{"formula": "Ni2Pt5", "sg": "I4/mmm", "case": "uniaxially strained by +0.5% along [110]", "xc": "DFT-PBEsol", "magnetic moment [μB per atom]": 0.22}
{"formula": "Bi2CoSr3O9", "sg": "P-3m1", "xc": "DFT-PBEsol", "magnetic moment [μB per atom]": 0.08}
{"formula": "Ni5Pt", "sg": "P-62m", "xc": "MS-B86bl", "magnetic moment [μB per atom]": 0.66}
{"formula": "Al3Co4Ti", "sg": "I4/mmm", "case": "at 9 GPa", "xc": "MGGAC", "magnetic moment [μB per atom]": 0.16}
{"formula": "tetragonal double perovskite NbFeSr2O6", "xc": "optPBE-vdW", "remark": "not the ground state", "magnetic moment [μB per atom]": 0.25}
{"formula": "VMgF6", "sg": "Fm-3m", "xc": "DFT (r2SCAN)", "magnetic moment [μB per atom]": 0.12}
{"formula": "Al3Cu2Gd", "sg": "P6/mmm", "xc": "rMS-RPBEl", "magnetic moment [μB per atom]": 1.19}
{"formula": "CuRuF6", "sg": "P-31c", "xc": "BEEF-vdW", "magnetic moment [μB per atom]": 0.38}
{"formula": "Ruddlesden–Popper V2Sr3O7", "case": "uniaxially strained by +2.4% along [100]", "xc": "DFT-PBEsol", "magnetic moment [μB per atom]": 0.00}
{"formula": "SnAg4Eu", "sg": "F-43m", "xc": "PBEsol+SOC", "magnetic moment [μB per atom]": 1.14}
{"formula": "Os2PuSi2", "sg": "I4/mmm", "xc": "DFT (r2SCAN)", "magnetic moment [μB per atom]": 1.09}
{"formula": "VCaO2", "sg": "C2/m", "xc": "DFT (r2SCAN)", "magnetic moment [μB per atom]": 0.00}
{"formula": "Fe2Ni5Mn", "sg": "I4/mmm", "case": "-3% biaxial strain in (001), no Poisson relaxation", "xc": "DFT-PBEsol", "magnetic moment [μB per atom]": 1.32}
{"formula": "Ni6FeGe", "sg": "P4/mmm", "xc": "v2-sregTM", "magnetic moment [μB per atom]": 0.72}
{"formula": "Sc3CoCu2", "sg": "P4/mmm", "xc": "vdW-DF-C09", "magnetic moment [μB per atom]": 0.06}
{"formula": "hexagonal FeGe", "case": "uniaxially strained by -1.5% along [0001]", "observed": "unstrained FeGe (cubic B20, P213): saturation moment per atom = 0.5 μB", "xc": "DFT (r2SCAN)", "magnetic moment [μB per atom]": 1.10}
{"formula": "Mo4Cr3WMn4In4", "sg": "P-43m", "xc": "TM", "remark": "doubtful", "magnetic moment [μB per atom]": 0.51}
{"formula": "NiPtCo2Si4", "sg": "Amm2", "xc": "DFT-PBEsol", "magnetic moment [μB per atom]": 0.07}
{"formula": "GdI3", "case": "sheet", "xc": "HISS", "magnetic moment [μB per atom]": 1.75}
{"formula": "Fe3Al2Ge", "sg": "P-3m1", "case": "on the lattice of Fe3Al2Si", "xc": "DFT (LDA)", "magnetic moment [μB per atom]": 0.08}
{"formula": "RhMnCl6", "sg": "C2", "case": "↑↑↓ spin order", "xc": "DFT (LDA)", "magnetic moment [μB per atom]": 0.17}
{"formula": "USbAs", "sg": "P4/nmm", "xc": "DFT-PBEsol", "magnetic moment [μB per atom]": 0.47}
{"formula": "Au3Co3Mn2", "sg": "Pmmm", "case": "in the unit cell of Mn2Pd3Au3", "xc": "DFT (LDA)", "magnetic moment [μB per atom]": 1.51}
{"formula": "CuRu9Fe2", "sg": "P4/mmm", "case": "+0.75% isotropic strain within the (001) plane", "xc": "DFT (r2SCAN)", "remark": "doubtful", "magnetic moment [μB per atom]": 0.06}
{"formula": "TaWCr2C4", "sg": "C2/m", "xc": "DFT (r2SCAN)", "magnetic moment [μB per atom]": 0.56}
{"formula": "ReTe2Cl12", "sg": "P-1", "case": "uniaxially strained by +1.2% along [001]", "xc": "DFT (LDA)", "magnetic moment [μB per atom]": 0.20}
{"formula": "MoV2TaO6", "sg": "R3", "case": "+1.6% isotropic strain within the (0001) plane", "xc": "DFT-PBEsol", "remark": "doubtful: the cells may differ in a second way, such as a distortion that only some of them made, so their differences needn't come from the stated change", "magnetic moment [μB per atom]": 0.31}
{"formula": "ZnMnSr2O2SeS", "sg": "P3m1", "xc": "Hartree-Fock", "magnetic moment [μB per atom]": 0.62}
{"formula": "La2ErO4Cl", "sg": "P4/mmm", "xc": "SOGGA", "remark": "not the ground state", "magnetic moment [μB per atom]": 0.38}
{"formula": "Li7Mn5O12", "sg": "P2/m", "xc": "DFT-PBEsol", "magnetic moment [μB per atom]": 0.50}
{"formula": "Ni3PdFe3Mn", "sg": "Imm2", "xc": "DFT (r2SCAN)", "magnetic moment [μB per atom]": 1.90}
{"formula": "AgGdOS", "sg": "P4/nmm", "case": "in the unit cell of GdAgOSe", "xc": "DFT-PBEsol", "magnetic moment [μB per atom]": 1.75}